DFT results

| formula | space group | case | observed | functional | remark | result |
|---|---|---|---|---|---|---|
| BaAg2S2 | P-3m1 | - | - | LDA | without LO-TO splitting | highest-frequency Γ mode without LO–TO splitting 268 cm^-1 |
| CdWS4 | I41/a | - | - | MACE-MPA-0 (machine-learned potential) | - | V/N 32.5 A^3/atom |
| AuNSr2 | R-3m | - | - | GGA-PBEsol | - | frequency of the lowest Γ-point optical mode (negative values denote imaginary frequencies) 62.33 cm^-1 |
| F6OsRb | R-3m | - | - | MACE-MPA-0 (machine-learned potential) | - | C44 4.44 GPa; polycrystalline Poisson's ratio ν (Hill average) 0.148; longitudinal sound speed in the polycrystalline material 1.838 km/s; transverse acoustic velocity v_T in polycrystalline form 1.182 km/s; Debye temperature from elastic constants 146.3 K |
| MgNY3 | Pm-3m | biaxial ε_∥ = -1.5%, (001) plane | - | r²SCAN | - | V/N 22.8 A^3/atom |
| CGeSi2 | Pmm2 | -2.25% strain applied along the [010] axis | - | r²SCAN | - | V/N 15.3 A^3/atom |
| CdMg3O4 | P3m1 | - | - | GGA-PBEsol | - | frequency of the lowest Γ-point optical mode (negative values denote imaginary frequencies) 57.47 cm^-1 |
| CaGa2PdSn | I4mm | at the lattice parameters of CaPdGa2Ge | - | GGA-PBEsol | - | mean density of states in a window of roughly ±0.2 eV centred on E_F 0.330 states/eV per atom |
| Cd3S2Sb3Sc3Se | Cm | - | - | LDA | - | calculated minimum direct energy gap 0.507 eV |
| KLi2P | Fm-3m | - | - | GGA-PBEsol | - | calculated minimum direct energy gap 2.038 eV |
| AgBiI6Li2 | R3 | - | - | PBEsol+D3(BJ) | - | conduction-band effective mass 0.68 m0 |
| CdMgTe2 | P-4m2 | biaxial ε_∥ = -1.5%, (001) plane | - | LDA | - | E(ε) − E(0) 1.884 meV/atom; mean in-plane stress σ_∥ (positive = tensile) -0.628 GPa |
| AlB2-type CaSi2 | - | at a pressure of 10 GPa | CaSi2 (layered Zintl phase, R-3m) at ambient pressure: highest zone-centre phonon 415 cm⁻¹ (powder, Raman spectroscopy) | HISS | without LO-TO splitting | highest-frequency Γ mode without LO–TO splitting 523 cm^-1 |
| Fr2NaGaF6 | Fm-3m | - | - | GGA-PBEsol | - | bulk modulus K 40 GPa |
| CsK2Na2H5 | C2/m | - | - | HSE12s+SOC | - | calculated energy band gap 3.52 eV |
| BeAl2Te2Se2 | P1 | - | - | WC | doubtful: it includes the strain energy of another functional's geometry | mixing energy relative to BeAl2Te4 and BeAl2Se4 in the I-4 structure 14.96 meV/atom |
| IrRhSnZn | F-43m | - | - | GGA-PBEsol | - | V/N 15.0 A^3/atom |
| wolframite-type O4ScTa | - | +2% [100] uniaxial strain, lateral dimensions fixed | - | revPBE0+SOC | - | calculated energy band gap 6.52 eV |
| Ge3Se6Sn2 | C2 | - | - | GGA-PBEsol | - | longitudinal sound speed in the polycrystalline material 3.532 km/s; transverse acoustic velocity v_T in polycrystalline form 1.956 km/s; Debye temperature from elastic constants 224.9 K |
| C5Ge9 | R3m | - | - | r²SCAN | - | mean density of states in a window of roughly ±0.4 eV centred on E_F 0.173 states/eV per atom |
| InS3Y | Cm | - | - | HSE06+D3(BJ) | - | highest Γ-point phonon frequency of the simulation cell 390.3 cm^-1 |
| Ag2CdHfS2Te2 | Fmm2 | - | - | vdW-DF3-opt2 | - | heat of formation -0.50 eV per atom |
| SbScZn2 | I4/mmm | - | - | r²SCAN | - | V/N 19.3 A^3/atom |
| HfN2Zr | P63/mmc | - | - | vdW-DF3-opt1 | - | V/N 11.7 A^3/atom |